Simulation summary

LDA predicts that a (100) film of HfZrTa2Si2 (about 8 Å thick, with Mo for the outermost Ta) has a magnetic moment of 0.03 μB per atom. GGA-PBEsol predicts that the (001) face of LaNi4In6 (I-42m) (4.7 Å thick) has a surface energy of 1.29 J/m². GGA-PBEsol gives MnNi3 (I4/mmm) (remark: not the ground state) a volume of 10.7 Å³ per atom. Experiment gives MnNi3 (Pm-3m) a volume of 11.60 Å³/atom (diffraction). r2SCAN+SOC gives the (110) surface of Y4RuCu3 (P4/mmm) (7.2 Å film) (remark: doubtful: it includes the strain energy of another functional's geometry) a surface energy of 1.29 J/m². GGA-PBEsol gives TiNiSi-type TiPtGe a density of states within about 0.4 eV of the Fermi level of 0.460 states/eV per atom. GGA-PBEsol gives the (010) face of Fe4Ni5 (Immm) (17.6 Å thick) (remark: doubtful: a label or description may not fit the structure that was computed) a surface energy of 2.85 J/m². r²SCAN predicts that the (100) face of SrScSb (P4/nmm) (9.0 Å thick) has a work function of 3.26 eV. r²SCAN predicts that Sc_{Sn} in Au5Sn (R32) (on 1 of 4 sublattice sites) (remark: doubtful) has a substitution energy of -2.48 eV. HSE gives Co2ZnSi (Fm-3m) (remark: doubtful: it includes the strain energy of another functional's geometry) a formation energy of -0.09 eV per atom. HSE predicts that Y_{i} (q = 0) in YAl6 (P4/nbm) (Al-rich environment, 28 atoms per supercell) (remark: doubtful: it includes the strain energy of another functional's geometry) has a formation energy of 1.12 eV. GGA-PBEsol gives the (10-11) face of Au3AgSn3 (R-3) (12.9 Å thick) a density of states within about 0.2 eV of the Fermi level of 0.426 states/eV per atom. GGA-PBEsol gives the (100) face of HfAuN (I4/mmm) (7.7 Å thick) (remark: doubtful) a density of states within about 0.2 eV of the Fermi level of 0.372 states/eV per atom. PBEsol+DMFT gives the (10-11) face of Pd2AuSn4 (R-3m) (11.2 Å thick) a largest lasting moment of a d shell in the paramagnet of 0.004 μB, a largest instantaneous moment of a d shell of 0.712 μB and a mass enhancement of the quasiparticles of 1.004. MACE-MPA-0 (machine-learned potential) gives LuH3 (P-3c1) a formation energy of -0.69 eV per atom. GGA-PBEsol predicts that the (010) face of La2PtSi2 (C2/m) (4.3 Å thick) has a work function of 2.47 eV. r²SCAN gives In substituting for Cr in Fr2CrSe2 (Ibam) (1 in 6) (remark: doubtful: it includes the strain energy of another functional's geometry) a substitution energy of -0.25 eV. r²SCAN gives a neutral Ba vacancy (next to 4 Ga and 8 Pt) in Ba2Pt3Ga (Pmm2) (24-atom cell) a density of states within about 0.4 eV of the Fermi level of 0.482 states/eV per atom. r²SCAN predicts that a neutral Sc vacancy in ScHfZr6 (Amm2) (32-atom cell, from the pure elements) has a formation energy of 2.74 eV. r²SCAN predicts that the (110) face of CaCuO2 (Cmmm) (13.5 Å thick) has a mean distance to the nearest neighbour of 1.969 Å, a distance between the film's outermost nuclei of 12.59 Å and a shortest distance between two atoms of 1.751 Å. SevenNet-l3i5 (machine-learned potential) predicts that Na4Ag2SbBi (Amm2) has a bulk modulus of 24 GPa. r2SCAN+D3(BJ) predicts that ZrPtSi (P-62m) (remark: doubtful: it includes the strain energy of another functional's geometry) has a formation energy of -1.21 eV per atom. GGA-PBEsol predicts that V_{Sb} (q = 0) in Zr5Sb3P (P63/mcm) (supercell size: 36 atoms, reference: pure elements) has a formation energy of 3.31 eV. GGA-PBEsol predicts that the (001) surface of CaV2O6 (C2/c) (11.1 Å film) has a theoretical smallest direct gap of 2.568 eV. MACE-MPA-0 (machine-learned potential) gives Hf2RuRh (P4/mmm) a formation energy of -0.84 eV per atom.